Computed values

crystal, space group, system, functional, remark, cell volume per atom [Å^3/atom], experimental value
3R-AgInO2, -, +1.2% uniaxial strain along [1-100], DFT-PBEsol, -, 14.7, unstrained AgInO2 (R-3m): volume = 14.63 Å³/atom (diffraction)
tetragonal MgSe, I-4m2, -, SOGGA, -, 26.0, -
VPd3, Fmmm, -, HSE03, doubtful, 15.0, VPd3 (I4/mmm): volume = 14.34 Å³/atom (diffraction)
rhombohedral Al2La2Se, R-3m, -, DFT (LDA), -, 25.2, -
cubic AgSbSn, F-43m, -, DFT-r2SCAN, -, 26.3, -
tetragonal ordered NaMg0.5Zn0.5Sb, P-4m2, -, PET-OMAD-S (machine-learned potential), -, 26.0, -
monoclinic Ba3Cu6Mg2Zn, C2/m, -, PET-OMAD-S (machine-learned potential), -, 23.3, -
Ta4NiIr7, C2/m, -, MACE-MPA-0 (machine-learned potential), -, 15.2, -